orthorhombic samarium aluminate | BLYP | a 5.423 angstrom | unit-cell parameter b 7.611 angstrom | c 5.361 angstrom; vs experiment: a = 5.29, b = 7.474, c = 5.291 Å (diffraction, on the paper's own axes)
Li2CdGeS4 [Pmn21], on the r2SCAN structure | QSGW | calculated band gap 4.70 eV; vs experiment: band gap = 3.05 eV (powder, diffuse reflectance)
braunite Mn7SiO12 | revTPSS | V/N 10.4 Å³ per atom; vs experiment: volume = 10.19 Å³/atom (diffraction)
mullite-type Bi2Ga4O9 | HSE06+D3 | calculated band gap 4.26 eV; vs experiment: band gap = 2.75 eV (powder)
A15 trichromium silicide | vdW-DF-cx | V/N 11.2 Å³ per atom; vs experiment: volume = 11.81 Å³/atom (diffraction)
tetragonal Rb2Cu2TiS4 [No. 132], at the r2SCAN geometry | HISS | calculated band gap 2.95 eV; vs experiment: band gap = 2.19 eV (optical absorption)
LiSAF (LiSAF) | PBE | a 5.158 angstrom | c 10.353 angstrom; vs experiment: a = 5.084, c = 10.21 Å (LiCaAlF6 type)
C15 MgCu2 | PBE | a 7.041 angstrom; vs experiment: a = 7.05 Å (cubic Laves, MgCu2 type)
corundum-type Mg4Ta2O9 | PBE0 | formation energy per atom -2.95 eV per atom
paraelectric antimony sulfoiodide [No. 62] | PBE | V/N 34.3 Å³ per atom; vs experiment: volume = 29.73 Å³/atom (diffraction)
calciotantite (CaTa4O11) | revPBE | formation energy per atom -2.79 eV per atom
Dy-211 (BaDy2CuO5) | B3LYP (remark: 4f moments left out) | Cu spin magnetic moment ms 0.67 Bohr magnetons
B1 hafnium nitride | HSE06 | orientation-averaged shear modulus G 170 GPa | isotropic modulus of elasticity E 426 GPa | isotropic Poisson ratio ν 0.254 | elastic modulus C11 620 GPa | elastic modulus C12 122 GPa | elastic modulus C13 122 GPa; vs experiment: shear modulus = 202 GPa (cubic), Young's modulus = 530 GPa (fcc), Poisson's ratio = 0.25 (cubic), C11 = 679 GPa (rock salt), C12 = 119 GPa (295 K, neutron scattering)
Fe3C-type Pd3Si | r²SCAN | a 5.829 angstrom | unit-cell parameter b 7.549 angstrom | c 5.276 angstrom; vs experiment: a = 5.735, b = 7.555, c = 5.26 Å (diffraction, on the paper's own axes)
spinel MnFe2O4 [Fd-3m] | r2SCAN+D3 (remark: D3 may have made this false) | Mn spin magnetic moment ms 3.66 Bohr magnetons | Fe spin magnetic moment ms 3.86 Bohr magnetons; vs experiment: ordered moment = 4.6 μB (spinel, powder, for Mn, 4.2 K, mean over tetrahedral A site, about 81% Mn, rest Fe, neutron diffraction), ordered moment = 3.78 μB (spinel, for Fe, 300 K, octahedral B-site average, about 90% Fe, rest Mn, neutron diffraction)
tetragonal LuAu2 [No. 139] | MS2 | V/N 19.3 Å³ per atom